Computed values

[DFT (PBE)] Fe2CuPtNi4 (space group P2/m), (1+1) SL: density = 10.44 g/cm³, mean distance to the nearest neighbour = 2.514 Å, lattice constant a = 4.416 Å, lattice constant b = 2.603 Å, lattice constant c = 8.488 Å, β of the conventional cell = 99.31 °
[PBE+D3(BJ)] WMoSe4 (space group P-6m2): density = 8.325 g/cm³, mean distance to the nearest neighbour = 2.532 Å, lattice constant a = 3.279 Å, lattice constant c = 12.76 Å, mean distance from Se to its 3 nearest neighbours = 2.532 Å
[DFT (PBEsol)] PtAg4 (space group R-3m): density = 12.90 g/cm³, mean distance to the nearest neighbour = 2.816 Å, lattice constant a = 2.816 Å, lattice constant c = 35.23 Å, mean distance from Ag to its 12 nearest neighbours = 2.839 Å
[r2SCAN meta-GGA] NbMoCSi (space group P3m1): density = 7.196 g/cm³, mean distance to the nearest neighbour = 2.305 Å, lattice constant a = 3.001 Å, lattice constant c = 6.774 Å, mean distance from Nb to its 3 nearest neighbours = 2.273 Å
[r2SCAN meta-GGA] 2H-GaSb: density = 5.516 g/cm³, mean distance to the nearest neighbour = 2.652 Å, lattice constant a = 4.321 Å, lattice constant c = 7.129 Å, mean distance from Ga to its 4 nearest neighbours = 2.655 Å; vs experimental value: GaSb (F-43m): density = 5.6137 g/cm³ (single crystal, 298 K)
[DFT (PBEsol)] Cd2MgZnS2Se2 (space group P3m1), (3+3) SL: density = 4.548 g/cm³, mean distance to the nearest neighbour = 2.450 Å, lattice constant a = 4.106 Å, lattice constant c = 40.25 Å, mean distance from Zn to its 4 nearest neighbours = 2.447 Å, mean distance from Mg to its 4 nearest neighbours = 2.512 Å
[DFT (PBE)] AlGaP2 (space group P-4m2), (2+2) SL: density = 3.158 g/cm³, mean distance to the nearest neighbour = 2.382 Å, lattice constant a = 3.895 Å, lattice constant c = 11.00 Å, mean distance from Ga to its 4 nearest neighbours = 2.386 Å, mean distance from Al to its 4 nearest neighbours = 2.382 Å
[r2SCAN meta-GGA] Li2AgSb (space group F-43m): density = 5.586 g/cm³, mean distance to the nearest neighbour = 2.865 Å, lattice constant a = 6.615 Å, mean distance from Sb to its 8 nearest neighbours = 2.865 Å; vs experimental value: a = 6.583 Å (diffraction)
[DFT-LDA] wolframite-type ScNbO4: density = 5.042 g/cm³, lattice constant a = 4.762 Å, lattice constant b = 5.580 Å, lattice constant c = 5.005 Å, β of the conventional cell = 91.14 °, mean distance from Nb to its 6 nearest neighbours = 1.980 Å
[DFT (PBEsol)] fcc Rh (remark: doubtful): density = 12.67 g/cm³; vs experimental value: density = 12.41 g/cm³ (wrought metal)
[DFT (PBEsol)] Pd2SnPtTe4 (space group P-1), (2+2) SL: density = 8.972 g/cm³, mean distance to the nearest neighbour = 2.629 Å, lattice constant a = 6.889 Å, lattice constant b = 7.003 Å, lattice constant c = 8.401 Å, mean distance from Pt to its 6 nearest neighbours = 2.683 Å
[r2SCAN meta-GGA] YScAlInN4 (space group Pm), (2+2) SL: density = 5.590 g/cm³, mean distance to the nearest neighbour = 2.097 Å, lattice constant a = 5.647 Å, lattice constant b = 3.231 Å, lattice constant c = 10.99 Å, β of the conventional cell = 100.8 °
[DFT (PBE)] CrNi3 (space group Pmmn) (remark: not the ground state): density = 8.641 g/cm³, mean distance to the nearest neighbour = 2.471 Å, lattice constant a = 4.085 Å, lattice constant b = 4.952 Å, lattice constant c = 4.333 Å, mean distance from Cr to its 12 nearest neighbours = 2.492 Å
[DFT (PBEsol)] Pt3PdSi2Ge2 (space group P1), 2 + 2 superlattice: density = 11.99 g/cm³, mean distance to the nearest neighbour = 2.445 Å, lattice constant a = 5.638 Å, lattice constant b = 6.038 Å, lattice constant c = 7.265 Å, mean distance from Si to its 8 nearest neighbours = 2.605 Å
[DFT (PBE)] SbAsFeGaO6 (space group R3), (1+1) SL (remark: not the ground state): density = 5.152 g/cm³, mean distance to the nearest neighbour = 1.894 Å, lattice constant a = 5.606 Å, lattice constant c = 14.86 Å, mean distance from Sb to its 3 nearest neighbours = 2.044 Å, mean distance from As to its 3 nearest neighbours = 1.847 Å
[DFT (PBEsol)] Ni2Pt2GeSi3 (space group Pm), (2+2) SL: density = 10.06 g/cm³, mean distance to the nearest neighbour = 2.350 Å, lattice constant a = 5.865 Å, lattice constant b = 3.495 Å, lattice constant c = 10.70 Å, β of the conventional cell = 90.06 °